{"formula": "kyawthuite (BiSbO4)", "sg": "C2/c", "xc": "HSE06+D3", "highest phonon frequency as q → 0 including the nonanalytic term [cm⁻¹]": 812}
{"formula": "pentaniobium trisilicide", "sg": "I4/mcm", "xc": "HSE", "length of lattice vector a [Å]": 6.552, "c-axis lattice parameter [Å]": 11.860, "experiment": "a = 6.57, c = 11.881 Å (tetragonal)"}
{"formula": "alpha-lithium oxide", "xc": "rVV10", "B_0 [GPa]": 82, "experiment": "bulk modulus = 82 GPa (300 K, from elastic constants by inelastic neutron scattering)"}
{"formula": "kalininite (zinc thiochromite)", "xc": "AM05", "elastic modulus C33 [GPa]": 139, "elastic modulus C44 [GPa]": 42.3, "elastic modulus C66 [GPa]": 42.3}
{"formula": "disodium octaborate", "sg": "P21/c", "xc": "PBE+D3", "volume per atom [Å³ per atom]": 10.7, "experiment": "volume = 10.60 Å³/atom (diffraction)"}
{"formula": "wurtzite AlN", "sg": "P63mc", "case": "on the r2SCAN structure", "xc": "G0W0 from PBE", "calculated band gap [eV]": 6.02, "experiment": "band gap = 6.2 eV (2H, direct)"}
{"formula": "D03 Fe3Ga", "sg": "Fm-3m", "xc": "r2SCANh", "length of lattice vector a [Å]": 5.856, "experiment": "a = 5.812 Å"}
{"formula": "Heusler MnRh2Sn", "sg": "Fm-3m", "xc": "DFT-LDA", "remark": "in its own antiferromagnetic order", "magnetization M [μ_B/atom]": 0.00, "experiment": "saturation moment per atom = 0.775 μB (Heusler, 5 K)"}
{"formula": "titanium beryllide", "sg": "I4/mmm", "xc": "vdW-DF-cx", "isotropic shear modulus [GPa]": 133, "effective isotropic Young modulus Y [GPa]": 292, "Poisson coefficient ν in the isotropic approximation": 0.101, "elastic modulus C11 [GPa]": 345, "elastic modulus C12 [GPa]": -1.9, "elastic modulus C13 [GPa]": 31.8, "experiment": "shear modulus = 128 GPa (D2b), Young's modulus = 282 GPa (D2b), Poisson's ratio = 0.099 (D2b)"}
{"formula": "orthorhombic perovskite terbium scandate", "xc": "rev-vdW-DF2", "volume per atom [Å³ per atom]": 12.3, "experiment": "volume = 12.39 Å³/atom (diffraction)"}
{"formula": "orthorhombic silver niobate", "sg": "Pbcm", "case": "on the r2SCAN structure", "xc": "mBJ", "calculated band gap [eV]": 1.87, "experiment": "band gap = 2.8 eV (polycrystal, UV-vis absorption)"}
{"formula": "ClInS4Sb2", "sg": "C2/m", "xc": "vdW-DF-cx", "formation energy [eV atom⁻¹]": -0.55}